Computed values

| crystal | space group | functional | static dielectric constant | experimental value |
|---|---|---|---|---|
| BiKNb₂O₇ | #1 | HSE | 22.7 | - |
| B₂Be₂CaO₆ | #2 | r²SCAN | 7.7 | - |
| garnet-type F₁₂Li₃Na₃Sc₂ | - | r²SCAN | 6.5 | - |
| Br₅NaSn₂ | #15 | r2SCAN+rVV10 | 41.1 | - |
| Cs₂PoSSe | #12 | r²SCAN | 78.2 | - |
| NaBrF4 | I4/mcm | r²SCAN | 7.7 | - |
| KO₆Sr₃Ta | #167 | r²SCAN | 19.5 | - |
| CaI3(SCN) | Pmn21 | r2SCAN+rVV10 | 18.0 | - |
| β-trilithium vanadate | - | r²SCAN | 6.5 | static permittivity = 6.65 (powder, microwave dielectric measurement) |
| F₃LiRa | #194 | r²SCAN | 13.0 | - |
| CuNa₅OTe₂ | #99 | r²SCAN | 9.5 | - |
| barium indium niobate | #225 | r²SCAN | 29.0 | Ba(In0.5Nb0.5)O3 (alloy): static permittivity = 39 (ceramic, microwave frequency) |